First-principles data

Crystal  Space group  Method  V/N [Å³/atom]  observed
HfO2  P21212  PBEsol  10.7  HfO2 (P21/c): volume = 11.53 Å³/atom (diffraction)
zincblende InBi  -  PET-OMat-S (machine-learned potential)  40.4  InBi (P4/nmm): volume = 29.88 Å³/atom (diffraction)
Sc3CuAu2Si3  Amm2  PET-OMAD-S (machine-learned potential)  16.3  -
TiNbAlC  P-6m2  PBEsol  13.9  -
Sb8Te3Se3  C2/m  PBE  31.2  -
ZrTiN2  P4/mmm  MACE-MPA-0 (machine-learned potential)  11.1  -
TiNiSi4  R-3m  PET-OMat-S (machine-learned potential)  14.8  -
monoclinic GaAlO3  -  MACE-MPA-0 (machine-learned potential)  10.4  -
In2As3Sc3N8  Pm  r2SCAN  15.2  -
FePd  R-3m  SevenNet-l3i5 (machine-learned potential)  14.1  -
SnSi2CGe2  Imm2  PBEsol  19.0  -
Nb8C5N  Cmmm  PET-OMAD-S (machine-learned potential)  12.2  -
rhombohedral BaTiO3  R3m  r2SCAN  13.0  volume = 12.85 Å³/atom (diffraction)
cubic SrF2  -  r2SCAN  16.2  volume = 16.26 Å³/atom (diffraction)
TeSe  P4/mmm  r2SCAN  28.0  -
CdHgTe2  R3m  PBEsol  34.4  -
ScInN2  P3m1  PBEsol  14.9  -
Ba2GeSe2TeS  Pm  MACE-MPA-0 (machine-learned potential)  33.5  -
wurtzite InSb  -  SevenNet-l3i5 (machine-learned potential)  36.6  InSb (F-43m): volume = 34.12 Å³/atom (diffraction)
defect chalcopyrite CdGa2Se4  -  PBEsol  25.3  volume = 25.28 Å³/atom (diffraction)
Ge7C  P-43m  LDA  19.3  -
CdAl2S2O2  Imma  MACE-MPA-0 (machine-learned potential)  14.5  -
CaPbZrHfO6  R3m  MACE-MPA-0 (machine-learned potential)  14.7  -
ScNbRu2Si2  Pmn21  r2SCAN  15.3  -
Al12As9Sb2P  Pm  PBE  24.3  -
Pt2AgCu4Al3  Cm  MACE-MPA-0 (machine-learned potential)  15.1  -
CsI3  Pnma  PBEsol  46.5  volume = 47.45 Å³/atom (diffraction)
B20 MnSi  P213  PBEsol  11.2  volume = 11.82 Å³/atom (diffraction)
LaGaO3  I4/mcm  PBEsol  11.6  LaGaO3 (Pnma): volume = 11.78 Å³/atom (diffraction)
ZrTi2N3  Immm  PET-OMAD-S (machine-learned potential)  10.2  -
Ga5As3Sb2  Cm  rev-vdW-DF2  26.2  -
Hg2ZnTe3  C2  PET-OMAD-S (machine-learned potential)  28.5  -